Crystal, Space group, System, expt., Theory, V/N [A^3/atom]
cubic BAs, F-43m, +2.4% uniaxial strain along [111], unstrained BAs (F-43m): volume = 13.63 Å³/atom (diffraction), LDA, 13.6
rock-salt CdO, -, -, volume = 12.95 Å³/atom (diffraction), PBE+D3, 13.6
CaCN₂, R-3m, at 6 GPa, CaCN2 (R-3m) at ambient pressure: volume = 14.54 Å³/atom (diffraction), r²SCAN, 13.5
alpha-Mg₃Sb₂, -, at 2 GPa, Mg3Sb2 (P-3m1) at ambient pressure: volume = 26.18 Å³/atom (diffraction), PBE+D2, 24.8
cubic ZrC, -, -, "volume = 12.98 Å³/atom (298 K, diffraction)", GGA-PBE, 13.0
rock-salt PbSe, Fm-3m, +1.5% uniaxial strain along [001], "unstrained PbSe (Fm-3m): volume = 28.45 Å³/atom (120 K, diffraction)", WC, 29.3
rutile SnO2, P42/mnm, started as rutile, volume = 11.91 Å³/atom (diffraction), GGA-PBE, 12.5
delafossite AlCuO₂, R-3m, -, volume = 10.04 Å³/atom (diffraction), LDA, 9.6
LuPd2Sn, Fm-3m, -, volume = 18.34 Å³/atom (diffraction), GGA-PBEsol, 18.2
rock-salt ScP, -, -, volume = 18.74 Å³/atom (diffraction), r²SCAN, 18.8
AlBPSb, P3m1, +1.6% uniaxial strain along [0001], -, GGA-PBEsol, 19.5
SnKSb, P6₃mc, -, volume = 35.89 Å³/atom (diffraction), PET-OMAD-S (machine-learned potential), 35.6